First-principles data

Formula  Space group  Case  Theory  Remark  Result  measured
WMoS2Se2  Cm  uniaxial strain ε = -0.8% along [010]  GW (G0W0@PBE)  -  theoretical band-gap energy 1.18 eV  WMoS2Se2 (alloy, P63/mmc): optical gap 1.74 eV (nanostructure, UV-Vis absorbance)
CoNi4Si10  Immm  uniaxial strain ε = +3% along [001]  PBE  -  unit cell dimension a 3.841 Å; cell parameter along the b axis 5.291 Å; lattice parameter c 19.76 Å; density 4.751 g cm⁻³; average nearest-neighbour interatomic distance 2.338 Å; shortest center-to-vertex distance in the Ni coordination polyhedron 2.339 Å  -
Ni8In3Bi  P-6m2  at 3 gigapascals  PBE  -  unit cell dimension a 4.320 Å; lattice parameter c 10.54 Å; density 9.973 g cm⁻³; average nearest-neighbour interatomic distance 2.525 Å; shortest center-to-vertex distance in the In coordination polyhedron 2.494 Å; d_max from In to its first coordination shell 2.812 Å  -
orthorhombic MgSiN2  Pna21  -  mBJ  -  theoretical lowest direct bandgap 5.856 eV  MgSiN2 (Pna21): smallest direct gap 6.35 eV (film, optical transmittance)
TeSe3  P4/mmm  -  r2SCAN  -  V/N 24.9 Å3/atom  -
alpha-PbO2-type titanium dioxide  -  -  PBEsol  -  V/N 10.2 Å3/atom  TiO2 (P42/mnm): volume 10.41 Å³/atom (diffraction)
GaAlAsP  Cm  uniaxial strain ε = +1.5% along [100]  PBEsol  -  CBM effective mass 0.36 m0  -
tin nitride  P31c  -  PBEsol  doubtful: the gap is so narrow that the bands may be inverted  hole effective mass m_h* harmonically averaged over directions 1.492 m0  -
AuCuIn2O4  C2/m  uniaxial strain ε = -0.8% along [100]  MACE-MPA-0+D3(BJ) (machine-learned potential)  -  V/N 14.6 Å3/atom  -
Co2Ni  Cm  -  PBEsol  -  density of states within about 0.2 eV of the Fermi energy 0.939 states/eV per atom; degree of spin polarisation around E_F -68.35 %; largest local spin magnetic moment μ_spin 1.622 μ_B  -
La2ScAlO6  I4/m  +1% biaxial strain in the (001) plane  r2SCAN  -  CBM effective mass 0.70 m0  -
OsCoSb4  P2/m  -  LDA  doubtful  density of states within about 0.2 eV of the Fermi energy 0.174 states/eV per atom  -
CdBiS2Cl  -  two-dimensional crystal  HSE06@PBE  -  theoretical lowest direct bandgap 2.150 eV  -
Ta2NbMoC4  C2/m  (100) in-plane biaxial strain of +1.5%  MACE-MPA-0 (machine-learned potential)  -  E_strain 8.878 meV/atom; average in-plane stress (σ_xx + σ_yy)/2 (tensile > 0) 8.333 GPa  -
wurtzite zinc sulphide  P6_3mc  -  PBEsol  -  lowest q = 0 optical phonon frequency ν_opt (minus sign if imaginary) 65.11 cm⁻¹; mean high-frequency relative permittivity 5.991  ZnS (ZnS type): electronic permittivity 5.07
CdSn5O6  Cm  uniaxial strain ε = -1.5% along [100]  PBE+D3(BJ)  -  V/N 17.2 Å3/atom  -
Mg4Ni5Ga6  R3m  -  PBE  -  largest local spin magnetic moment μ_spin 0.000 μ_B  -
wurtzite ZnTe  P63mc  -  PBEsol  -  theoretical band-gap energy 1.00 eV  ZnTe (P63mc): band gap 2.3 eV (nanostructure, micro-photoluminescence of single nanowires at room temperature)
Sr3Ga  Fm-3m  -  LDA  -  density of states within about 0.2 eV of the Fermi energy 0.816 states/eV per atom; mean magnitude of the group velocity on the Fermi surface 3.290 10⁵ m/s  -
TiSnSe  P3m1  -  WC  -  density of states within about 0.2 eV of the Fermi energy 0.598 states/eV per atom; mean magnitude of the group velocity on the Fermi surface 4.098 10⁵ m/s  -
NbSe2F  Amm2  -  PBEsol  -  d_max from Se to its first coordination shell 2.607 Å  -
InY6Li  P-6m2  -  PBE  -  density 4.632 g cm⁻³; average nearest-neighbour interatomic distance 3.390 Å; unit cell dimension a 7.014 Å; lattice parameter c 5.512 Å; average distance from the In site to its 12 nearest neighbors 3.449 Å  -
NbW  Cmmm  -  PBE  -  density of states within about 0.2 eV of the Fermi energy 0.675 states/eV per atom; energy relative to the P21/m phase 0.80 meV/atom  -
lithium nickel oxide  P4/mmm  (110) in-plane biaxial strain of -0.75%  PBE  -  theoretical band-gap energy 0.00 eV  unstrained LiNiO2 (R-3m): band gap 0.4 eV (powder)
manganese selenate  Cmcm  AFM, alternating (001) planes  PBE  -  largest local spin magnetic moment μ_spin 4.011 μ_B; ΔE vs. FM start -43.86 meV per Mn atom  MnSeO4 (α, NiSO4 type, Cmcm): ordered moment 4.76 μB (for Mn, 5 K, neutron diffraction)
Li2Mg2CO  R3m  at 4.5 GPa  PBEsol  -  unit cell dimension a 3.613 Å; lattice parameter c 17.06 Å; density 2.337 g cm⁻³; average nearest-neighbour interatomic distance 2.117 Å; shortest center-to-vertex distance in the C coordination polyhedron 2.023 Å; d_max from C to its first coordination shell 2.170 Å  -
In2SbAs  P-4m2  biaxially strained by +3% in the (001) plane, cell otherwise fixed  LDA  -  theoretical band-gap energy 0.00 eV  InAs0.50Sb0.50 (alloy, zinc blende, F-43m): band gap 0.11 eV (film, 5 K, magneto-infrared transmission)
Cd2Pb3Se2Te3  Cm  -  PBE  -  CBM effective mass 0.56 m0  -
Cd3F2Br2Cl2  Fmmm  -  HSE06@PBE  -  theoretical lowest direct bandgap 3.547 eV  -
Tb2Co15Ga2C3  R-3m  -  PBE  -  V/N 11.9 Å3/atom  -
CoNiCu2  Pmm2  uniaxial strain ε = +0.5% along [001]  PBE  -  V/N 11.5 Å3/atom  -
β-CoGa  -  -  r2SCAN  -  V/N 11.5 Å3/atom  volume 11.98 Å³/atom (diffraction)